DFT results

Ag1 Al1 As4 Si2 (space group I4̄, No. 82)
functional: r²SCAN
net magnetic moment μ: 0.00 μ_B/atom

Ba4 P4 Pt3 Si16 (space group P4̄3n, No. 218)
functional: r²SCAN
theoretical minimum direct band gap: 0.35 eV

LaPtTaO6 (space group P312), (0001) surface
functional: r²SCAN
surface energy per unit area: 1.24 J/m^2

FeO (space group I-4m2)
functional: r²SCAN+U
incompressibility: 113 GPa
measured: FeO (wüstite, Fm-3m): bulk modulus = 150 GPa (isothermal, diamond-anvil XRD)

Ga1 Ge1 N1 O2 (space group C2/m, No. 12)
functional: r²SCAN
mass density: 6.01 g/cc
cohesive energy of the solid: 4.74 eV/atom

Be1 Cs8 O16 Ti4 Zn3 (space group C2, No. 5)
functional: r²SCAN
net magnetic moment μ: 0.00 μ_B/atom

Be1 Ca1 Ge1 (space group P6₃/mmc, No. 194)
functional: r²SCAN
mean atomic volume: 19.3 Å³/atom

Nb3I8 (space group P3m1)
functional: r²SCAN+D4
net magnetic moment μ: 0.00 μ_B/atom

Sn5O9 (space group P2/m)
functional: HSE06
theoretical minimum direct band gap: 1.83 eV

β-InSe (space group P6₃/mmc, No. 194)
functional: HSE06
theoretical minimum direct band gap: 1.20 eV
measured: band gap = 1.28 eV

MgTiWO6 (space group P42nm)
functional: r²SCAN+U
net magnetic moment μ: 0.00 μ_B/atom

La2 Ni2 O12 Pb1 Ru2 Sr1 (space group P1, No. 1)
functional: r²SCAN
mean atomic volume: 12.2 Å³/atom

scrutinyite (PbO₂)
functional: HSE06
mean atomic volume: 13.5 Å³/atom
measured: volume = 13.49 Å³/atom (diffraction)

Cr1 O6 W1 Y1 (space group P312, No. 149)
functional: r²SCAN
heat of formation: -2.84 eV/atom

Na2 Sn5 Zn1 (space group C2, No. 5)
functional: r²SCAN
heat of formation: -0.17 eV/atom

As1 Ga4 P3 (space group P4̄3m, No. 215)
functional: HSE06
theoretical minimum direct band gap: 1.94 eV
theoretical SOC-corrected band gap: 1.88 eV
measured: GaP0.75As0.25 (alloy, F-43m): band gap = 2.12 eV (300 K, indirect, single-crystal epitaxial film, optical measurement)

Pd1 Pt4 S5 (space group P4₂/m, No. 84), (111) slab
functional: r²SCAN
surface energy per unit area: 1.08 J/m^2

Br3 Cl3 Li1 Na1 Sn2 (space group R3, No. 146)
functional: r²SCAN, of the electrons alone, at long wavelengths
birefringence δ: 0.037
refr. index: 1.946

Ba2 Np1 O6 Zn1 (space group Fm3̄m, No. 225)
functional: r²SCAN+U
incompressibility: 124 GPa

B1 Os3 Pa1 (space group Pm3̄m, No. 221), (221) slab
functional: r²SCAN
surface energy per unit area: 2.78 J/m^2

C3 Ti1 V2 (space group P3̄m1, No. 164), (011̄2) slab
functional: r²SCAN
workfunction: 4.08 eV

Be2Al2O5 (space group Cm)
functional: r²SCAN
net magnetic moment μ: 0.00 μ_B/atom

Bi1 Na1 Se1 Te1 (space group R3m, No. 160), temperature: 900, bands: hse06, carriers: holes, doping: 19
functional: AMSET without the carriers' screening of phonons (r²SCAN's bands fitted to HSE06's, with spin-orbit coupling)
Seebeck coefficient calculated with AMSET at 900 K and a hole concentration of 10¹⁹ cm⁻³: 581 μV/K
p-type PF_max (AMSET, 900 K): 16.2 μW/(cm K²)
doping-optimised p-type AMSET power factor along the most favourable axis at 900 K: 19.6 μW/(cm K²)
thermoelectric power factor (PF) anisotropy ratio, best/worst axis, with hole doping optimized for the best axis (AMSET, T = 900 K): 2.1
peak p-type ZT at 900 K with an assumed lattice thermal conductivity: 0.99

Sc1 Tc4 Zr1 (space group F4̄3m, No. 216), spin-orbit: if heavy
functional: r²SCAN with the coupling to phonons
electronic heat capacity coefficient calculated with r2SCAN, after any correction for spin-orbit interaction: 41.43 mJ/(mol K²)